Calculated properties

ordered FrBr₀.₂Cl₀.₂I₀.₆ (P1), P1-type order, 40% pairs of dissimilar atoms; PET-MAD-S 1.6 (machine-learned potential); volume: 55.6 Å³/atom
CdPt₅Si (P4/mmm); LDA+SOC; volume: 15.4 Å³/atom
Ir₄VSi₅ (P3m1); r2SCAN; volume: 15.5 Å³/atom
ZrLuN₂ (P4/mmm); PET-OMat-S (machine-learned potential); volume: 12.6 Å³/atom
Pd₂Zr₃Si₄ (C2/m); r2SCAN-L; volume: 16.7 Å³/atom
CdPdSr₂ (P4/mmm); PET-MAD-S 1.6 (machine-learned potential); volume: 28.8 Å³/atom
Zn₃Mn₂Hf (P4/mmm); MACE-MPA-0 (machine-learned potential); volume: 15.3 Å³/atom
ordered PtGeTe₀.₅Se₀.₅ (P2₁); PET-OMAD-S (machine-learned potential); volume: 19.4 Å³/atom
carbon ditelluride (Pbcn); HSE06+D3; volume: 38.7 Å³/atom
ErRbS₂ (R3̄m), at a pressure of 2 GPa; r2SCAN; volume: 25.9 Å³/atom; vs observed: ErRbS2 (R-3m) at ambient pressure: volume 26.67 Å³/atom (293 K, diffraction)
Heusler GaIr₂Mn; MS-PBEl; volume: 13.6 Å³/atom
CuPt₇ (Fm3̄m), +2% equibiaxial strain in (001); r2SCAN; volume: 15.1 Å³/atom; vs observed: unstrained CuPt7 (Fm-3m): volume 14.77 Å³/atom (diffraction)
ordered NbReS₃.₅Te₀.₅ (Pm); rVV10; volume: 19.9 Å³/atom
Ni₅Cd (Cmmm); r2SCAN (remark: doubtful); volume: 11.9 Å³/atom
Mg₂HgS₂Te (P3m1), -0.5% uniaxial strain parallel to [0001]; revTPSS; volume: 27.1 Å³/atom
2H delafossite silver aluminate; MS-PBEl; volume: 11.2 Å³/atom; vs observed: volume 11.09 Å³/atom (diffraction)
A15 Mo3Al (Pm-3n), +1.5% biaxial strain in the (111) plane; PBEsol; volume: 15.2 Å³/atom
Lu₂Br₅ (P2₁/m), -3% uniaxial strain parallel to [010]; rVV10; volume: 28.3 Å³/atom
tetragonal silver gallium sulfide, +1% uniaxial strain parallel to [100]; MACE-MPA-0+D3(BJ) (machine-learned potential); volume: 21.3 Å³/atom; vs observed: unstrained AgGaS2 (I-42d): volume 21.30 Å³/atom (diffraction)
Al₂AgLiSe₄ (I4̄2m); HSE03; volume: 23.8 Å³/atom
C₁₀H₈I₂F₂N₂Pt (P1̄), at a pressure of 0.5 GPa; PET-MAD-S 1.6+D3(BJ) (machine-learned potential); volume: 12.9 Å³/atom
PbNbF6 (Fm-3m); MS1; volume: 22.0 Å³/atom
VLiTe₂ (P6₃/mmc); PBEsol; volume: 20.8 Å³/atom
CoNiAs (P-62m); PBEsol; volume: 11.7 Å³/atom
Sn₄Pd₇NiHf₄ (P4̄3m); r2SCAN+rVV10; volume: 17.2 Å³/atom
Zn₂SnPbSe₄ (R3m); SevenNet-l3i5 (machine-learned potential) (remark: doubtful: this method may have relaxed the cell to another structure than the given one); volume: 26.6 Å³/atom
CrIr7 (Fm-3m), +1.5% biaxial strain in the (111) plane; r2SCAN; volume: 14.4 Å³/atom
InFe₅ (P3̄m1); SCAN; volume: 13.0 Å³/atom
TiTa₄C₅ (R3̄m); HSE06; volume: 10.8 Å³/atom
ScLuH₂Br₄ (P6̄2m); SevenNet-l3i5+D3(BJ) (machine-learned potential); volume: 19.8 Å³/atom
C₂₀H₁₄N₂ (P1̄), at a pressure of 2 GPa; r2SCAN+D3(BJ)-ATM; volume: 8.1 Å³/atom; vs observed: C20H14N2 (P-1) at ambient pressure: volume 9.28 Å³/atom (296 K, diffraction)
RuMoSi (Pnma); PBEsol; volume: 13.8 Å³/atom